Calculated properties

| Formula | Symmetry | Case | Functional | Remark | Result | expt. |
|---|---|---|---|---|---|---|
| copper manganese oxide CuMnO$_{3}$ | P$\bar{1}$ | - | DFT-PBE | - | maximum on-site magnetic moment 2.24 μ_B; magnetic polarization J 0.47 T; absolute spin polarisation at the Fermi level 100 %; ferromagnetic stabilization energy relative to the lowest competing magnetic order 66 meV per magnetic atom | - |
| sodium copper titanium sulfide NaCu$_{3}$TiS$_{4}$ | P$\bar{4}$3m | - | DFT-r2SCAN | - | volume per atom 19.7 Å³/atom | - |
| cesium rhenium chloride CsReCl$_{4}$ | I4/mcm | - | r2SCAN+rVV10 | - | theoretical density 3.89 g cm⁻³; E$_{hull}$ (compound itself excluded from the hull) 331 meV/atom; cohesive energy (E$_{coh}$) 3.50 eV atom⁻¹ | - |
| iron boride Fe$_{3}$B$_{2}$ | Immm | - | DFT-r2SCAN | - | volume per atom 9.0 Å³/atom | - |
| potassium chromium selenide KCrSe$_{2}$ | R$\bar{3}$m | - | DFT-r2SCAN | - | theoretical density 4.40 g cm⁻³; E$_{hull}$ (compound itself excluded from the hull) -57 meV/atom; cohesive energy (E$_{coh}$) 3.48 eV atom⁻¹ | - |
| V$_{4}$S$_{9}$I$_{4}$ | P4/nmm | - | r2SCAN+rVV10 | - | net spin moment 0.00 Bohr magnetons per atom | - |
| YIr$_{2}$In intermetallic | Fm$\bar{3}$m | - | DFT-r2SCAN | - | theoretical density 13.44 g cm⁻³; cohesive energy (E$_{coh}$) 5.75 eV atom⁻¹; DOS at the Fermi level 0.118 per eV per atom | - |
| KSmGeSe4 | P21 | - | DFT-PBE | 4f levels left out | calculated E$_{g}$ 1.63 eV | band gap 2.2 eV |
| MgTi2B2O | Cmmm | - | DFT-PBE | - | bulk modulus K 172 GPa | - |
| Li$_{3}$Al$_{2}$(PO$_{4}$)$_{3}$ | P1 | - | DFT-r2SCAN | - | net spin moment 0.00 Bohr magnetons per atom | - |
| U$_{3}$P$_{2}$S$_{2}$ | I$\bar{4}$ | - | DFT-r2SCAN | the crystal is unstable | −ΔE$_{rxn}$ with H2O(s) 2.74 eV per molecule | - |
| Cr$_{8}$NiZn intermetallic | P4mm | spin-unpolarized | DFT-PBE | - | volume per atom 11.7 Å³/atom | - |
| bismuth(III) oxide | Pnma | - | r2SCAN+rVV10 | - | shear modulus μ 26 GPa; Young's modulus 61 GPa | Bi2O3 (β (tetragonal)): Young's modulus 90 GPa (490 nm film on fused quartz, (021) oriented, nanoindentation) |
| strontium nickel osmium oxide Sr$_{2}$NiOsO$_{6}$ | P2$_{1}$/c | - | DFT-r2SCAN | - | calculated E$_{g}$ 0.00 eV | - |
| La$_{2}$GeI$_{2}$ | P$\bar{3}$m1 | - | DFT-HSE06 | - | calculated minimum direct band gap 0.74 eV | - |
| ordered Mg$_{0.25}$Hg$_{0.75}$Se | R3m | - | r2SCAN+rVV10 | - | bulk modulus K 52 GPa | - |
| NaSbS2 | C2 | - | DFT-r2SCAN | - | theoretical density 3.60 g cm⁻³; E$_{hull}$ (compound itself excluded from the hull) 9 meV/atom; cohesive energy (E$_{coh}$) 3.18 eV atom⁻¹ | NaSbS2 (β, NaCl type, high-temperature modification, Fm-3m): density 3.6 g/cm³ (X-ray density) |
| OsSe2 | Pa-3 | - | DFT-r2SCAN | - | shear modulus μ 118 GPa; Young's modulus 289 GPa | - |
| Lu3O4I | P4/mmm | - | DFT-r2SCAN | - | formation energy per atom -3.34 eV atom⁻¹ | - |
| Tm2Zr3Pd10Sn5 | R-3m | - | DFT-PBE | - | volume per atom 18.7 Å³/atom | - |
| strontium calcium vanadium oxide SrCaVO$_{4}$ | I4mm | - | r2SCAN+U | - | volume per atom 12.8 Å³/atom | - |
| scandium tin tantalum oxide ScSn$_{2}$TaO$_{6}$ | R3m | - | PBEsol, harmonic | - | PBEsol frequency of the lowest zone-center optical mode (imaginary given as negative) 56 1/cm; highest Γ-point phonon frequency without LO-TO splitting (PBEsol) 804 1/cm; PBEsol frequency of the softest cell-doubling mode (negative values denote imaginary modes) 23 1/cm; PBEsol frequency of the most unstable phonon mode (negative, or 0 if no mode is unstable) 0 1/cm; PBEsol highest phonon frequency ω$_{max}$ 804 1/cm; ⟨ω$_{ph}$⟩ from PBEsol 296 1/cm | - |
| Y$_{3}$In intermetallic | Pm$\bar{3}$m | - | DFT-r2SCAN | - | maximum on-site magnetic moment 0.41 μ_B; magnetic polarization J 0.18 T; absolute spin polarisation at the Fermi level 56 %; ferromagnetic stabilization energy relative to the lowest competing magnetic order 12 meV per magnetic atom | - |
| TlScTe2 | R-3m | - | DFT-HSE06 | - | calculated E$_{g}$ 0.53 eV | - |